Computed values

orthorhombic TiTaNbAl9 (Fmm2); HSE06; energy of formation: -0.45 eV per atom
BeO (P42/mnm), +3% biaxial strain in the (110) plane; PBEsol (remark: without LO-TO splitting); top optical phonon: 926 cm⁻¹ [lab value: unstrained BeO (bromellite, P63mc): highest zone-centre phonon = 1097 cm⁻¹ (Raman)]
tetragonal BaMgAu2Ga (I-4m2); AM05; volume: 23.4 Å³ per atom
rhombohedral RaSrBr4 (R-3m), +3% biaxial strain in the (0001) plane; r2SCAN; energy relative to the unstrained cell: 6.391 meV/atom; mean in-plane stress, positive in tension: 0.894 GPa
tetragonal NaLiIn2Te4 (I-4), +4.5% shear strain between [001] and [100]; HSE06; calculated band gap: 2.08 eV
monoclinic NaAlSnTe2Se2 (C2); MS1; volume: 34.0 Å³ per atom
C54 titanium disilicide (Fddd), +2% biaxial strain in the (010) plane; r2SCAN; density of states within about 0.2 eV of the Fermi level: 0.360 states/eV per atom; Drude plasma energy (mean over directions): 5.192 eV; resistivity times mean free path, ρλ (mean over directions): 12.40 10⁻¹⁶ Ω m²; energy relative to the unstrained cell: 15.67 meV/atom; mean in-plane stress, positive in tension: 8.436 GPa [lab value: unstrained TiSi2 (Fddd): plasma energy = 4.2 eV (optical)]
PbHfO3 (R3m); HSE06; calculated band gap: 4.16 eV [lab value: PbHfO3 (perovskite, Pbam): band gap = 3.4 eV (optical measurement)]
trigonal Cd2SeS (P3m1), 1 + 1 superlattice; PBEsol; mean lattice thermal conductivity at 300 K: 8.273 W/(m K); lattice thermal conductivity along the c axis at 300 K: 7.942 W/(m K); mean lattice thermal conductivity at 300 K with a single isotope of each element: 8.540 W/(m K)
monoclinic Sc2In3GaN6 (C2/m); PET-OMAD-S (machine-learned potential) (remark: without LO-TO splitting); top optical phonon: 587 cm⁻¹
orthorhombic Ta2TiMoSi4 (Pmm2); r2SCAN; volume: 15.3 Å³ per atom
trigonal Lu2O2Te (P-3m1); r2SCAN (remark: without LO-TO splitting); top optical phonon: 479 cm⁻¹
monoclinic Ag2CdSiSeTe3 (Cm); PBEsol; calculated smallest direct gap: 0.264 eV
tetragonal MgCdHg2S4 (I-42m); SOGGA11; energy of formation: -0.55 eV per atom
rhombohedral CoPdNi2 (R3m), +2.4% biaxial strain in the (0001) plane, other dimensions held; PBEsol; net moment: 0.88 μB per atom
tetragonal OsIn3 (P4_2/mnm); PET-OMat-S (machine-learned potential); elastic constant C44: 65.83 GPa; Poisson's ratio (Hill average): 0.260; longitudinal speed of sound in a polycrystal: 4.140 km/s; transverse speed of sound in a polycrystal: 2.357 km/s; elastic Debye temperature: 273.2 K
rhombohedral CsAcSSe (R3m); SevenNet-l3i5+D3(BJ) (machine-learned potential); volume: 35.3 Å³ per atom
rhombohedral Ga7P2As2Sb3 (R3m); PBEsol; volume: 24.4 Å³ per atom
monoclinic SrCa2Ag2Zn (C2/m); r2SCAN; density of states within about 0.4 eV of the Fermi level: 0.702 states/eV per atom; highest zone-centre vibration of the computed cell: 179.0 cm⁻¹; energy of mixing from Ca3Ag2Zn and Sr3Ag2Zn in the Cmmm structure: 15.10 meV/atom
triclinic Sn3PbCl4I4 (P1); LDA; energy of mixing from PbClI and SnClI in the C2/m structure: 0.144 meV/atom
Ca6ZrS8 (Fm-3m); PBEsol; calculated smallest direct gap: 1.937 eV
PtCoO2 delafossite; vdW-DF-C09; volume: 10.2 Å³ per atom
orthorhombic bismuth metasilicate (Cmc2_1); MVS; calculated smallest direct gap: 3.531 eV
cubic YbWF6 (Fm-3m); r2SCAN; energy of formation: -3.03 eV per atom
tetragonal PtNi2Co3 (P4/mmm); HSE06 (remark: doubtful: it relaxed to a cell whose proportions differ from the given one's by over 8%); energy of formation: -0.22 eV per atom
hexagonal ZrVP (P-62m); PBEsol+DMFT; largest lasting moment of a d shell in the paramagnet: 0.694 μB; largest instantaneous moment of a d shell: 1.979 μB; mass enhancement of the quasiparticles: 1.562
orthorhombic Al2Ga2P2BiSb (Pmm2); HSE06; calculated band gap: 0.63 eV
orthorhombic SrInAlTe2Se2 (Pnc2); AM05 (remark: doubtful: it includes the strain energy of another functional's geometry); energy of formation: -0.92 eV per atom
Ca4ZnHg3As4 (P1); HSE06; volume: 25.2 Å³ per atom
tetragonal ScPtLi2 (P4/mmm), at 10 GPa; HSE06; volume: 15.0 Å³ per atom
rock-salt YN (Fm-3m), +1.5% biaxial strain in the (001) plane; HISS; calculated smallest direct gap: 2.124 eV; energy relative to the unstrained cell: 7.532 meV/atom; mean in-plane stress, positive in tension: 5.351 GPa [lab value: unstrained YN (Fm-3m): smallest direct gap = 1.45 eV (powder, optical absorption edge)]
SnGeSTe (R3m); PBEsol (remark: without LO-TO splitting); top optical phonon: 194 cm⁻¹